First-principles data

[MACE-MPA-0 (machine-learned potential)] GaFeMnTi (space group No. 215) (remark: without LO-TO splitting): highest phonon wavenumber at q = 0 (without LO–TO splitting) = 273 1/cm
[DFT (PBEsol)] RhIrMoW (space group No. 47) (remark: without LO-TO splitting): highest phonon wavenumber at q = 0 (without LO–TO splitting) = 213 1/cm
[DFT (PBEsol)] Ti10Mn8FeNi (space group I4/mmm) (remark: without LO-TO splitting): highest phonon wavenumber at q = 0 (without LO–TO splitting) = 334 1/cm
[DFT (PBEsol)] FeRu3WSi5 (space group No. 99) (remark: without LO-TO splitting): highest phonon wavenumber at q = 0 (without LO–TO splitting) = 460 1/cm
[MACE-MPA-0 (machine-learned potential)] Hf3ScC2Te2 (space group No. 156) (remark: without LO-TO splitting): highest phonon wavenumber at q = 0 (without LO–TO splitting) = 406 1/cm
[DFT (PBEsol)] Zr5Sc (space group No. 8) (remark: without LO-TO splitting): highest phonon wavenumber at q = 0 (without LO–TO splitting) = 215 1/cm
[DFT (PBEsol)] O3-CoNaO2, uniaxial strain ε = -0.5% along [1-100] (remark: without LO-TO splitting): highest phonon wavenumber at q = 0 (without LO–TO splitting) = 578 1/cm; vs expt.: unstrained CoNaO2 (R-3m): highest zone-centre phonon = 586 cm⁻¹ (powder, Raman scattering)
[PET-OMat-S+D3(BJ) (machine-learned potential)] C12H6Se6 (space group C2/c), at 4 GPa (remark: without LO-TO splitting): highest phonon wavenumber at q = 0 (without LO–TO splitting) = 3180 1/cm
[hybrid DFT (HSE06)] MgY3Ga2 (space group P4/mmm) (remark: without LO-TO splitting): highest phonon wavenumber at q = 0 (without LO–TO splitting) = 231 1/cm
[DFT (PBEsol)] Ni7Ir (space group P4/mmm) (remark: without LO-TO splitting): highest phonon wavenumber at q = 0 (without LO–TO splitting) = 292 1/cm
[PET-OMat-S (machine-learned potential)] AgPdZrMg (space group No. 216) (remark: without LO-TO splitting): highest phonon wavenumber at q = 0 (without LO–TO splitting) = 233 1/cm
[DFT-LDA] AgPO3 (space group No. 148) (remark: without LO-TO splitting): highest phonon wavenumber at q = 0 (without LO–TO splitting) = 878 1/cm
[DFT (PBEsol)] SnCdO3 (space group No. 167) (remark: without LO-TO splitting): highest phonon wavenumber at q = 0 (without LO–TO splitting) = 694 1/cm
[BEEF-vdW] Ba2SBr2 (space group No. 166) (remark: without LO-TO splitting): highest phonon wavenumber at q = 0 (without LO–TO splitting) = 193 1/cm
[DFT (PBEsol)] Cd2MgSe3 (space group No. 156) (remark: without LO-TO splitting): highest phonon wavenumber at q = 0 (without LO–TO splitting) = 288 1/cm
[DFT (PBEsol)] Sr6N2BiP (space group No. 225) (remark: without LO-TO splitting): highest phonon wavenumber at q = 0 (without LO–TO splitting) = 407 1/cm
[DFT-LDA] IrGe (space group No. 216) (remark: without LO-TO splitting): highest phonon wavenumber at q = 0 (without LO–TO splitting) = 277 1/cm
[MACE-MPA-0 (machine-learned potential)] Ti3Co2Cu3 (space group P-62m) (remark: without LO-TO splitting): highest phonon wavenumber at q = 0 (without LO–TO splitting) = 242 1/cm
[DFT (PBEsol)] InZn2Sc3 (space group No. 123) (remark: without LO-TO splitting): highest phonon wavenumber at q = 0 (without LO–TO splitting) = 220 1/cm
[PET-OMat-S (machine-learned potential)] IrSc2Mg (space group No. 123) (remark: without LO-TO splitting): highest phonon wavenumber at q = 0 (without LO–TO splitting) = 258 1/cm
[DFT (PBEsol)] Pb5Ba (space group No. 191), constrained to the BaSn5 lattice (remark: without LO-TO splitting): highest phonon wavenumber at q = 0 (without LO–TO splitting) = 121 1/cm
[PET-MAD-S 1.6 (machine-learned potential)] Si4CN3 (space group No. 65) (remark: without LO-TO splitting): highest phonon wavenumber at q = 0 (without LO–TO splitting) = 642 1/cm
[DFT (PBEsol)] SnPd4Pt3 (space group No. 12) (remark: without LO-TO splitting): highest phonon wavenumber at q = 0 (without LO–TO splitting) = 203 1/cm
[DFT (PBEsol)] AgPdSrAsSb (space group No. 129) (remark: without LO-TO splitting): highest phonon wavenumber at q = 0 (without LO–TO splitting) = 191 1/cm
[PET-OMat-S (machine-learned potential)] WNb5Si4 (space group No. 123) (remark: without LO-TO splitting): highest phonon wavenumber at q = 0 (without LO–TO splitting) = 288 1/cm
[PET-OMat-S (machine-learned potential)] MnGe7SeTe7 (space group Cm) (remark: without LO-TO splitting): highest phonon wavenumber at q = 0 (without LO–TO splitting) = 178 1/cm
[PET-MAD-S 1.6 (machine-learned potential)] Ti2NbMo3 (space group R-3m) (remark: without LO-TO splitting): highest phonon wavenumber at q = 0 (without LO–TO splitting) = 376 1/cm
[PET-OMAD-S (machine-learned potential)] Al4GaP4As (space group No. 160) (remark: without LO-TO splitting): highest phonon wavenumber at q = 0 (without LO–TO splitting) = 451 1/cm
[DFT (PBEsol)] Zn2MgBa (space group No. 160) (remark: without LO-TO splitting): highest phonon wavenumber at q = 0 (without LO–TO splitting) = 226 1/cm
[SevenNet-0 (machine-learned potential)] PdNi11Hf2Ca2 (space group No. 139) (remark: without LO-TO splitting): highest phonon wavenumber at q = 0 (without LO–TO splitting) = 290 1/cm
[CHGNet 0.3.0+D3(BJ) (machine-learned potential)] C6H15Cl3CuN2O (space group Pna21), at 0.5 GPa (remark: without LO-TO splitting): highest phonon wavenumber at q = 0 (without LO–TO splitting) = 3253 1/cm
[PET-MAD-S 1.6 (machine-learned potential)] AgCuF6 (space group P312) (remark: without LO-TO splitting): highest phonon wavenumber at q = 0 (without LO–TO splitting) = 549 1/cm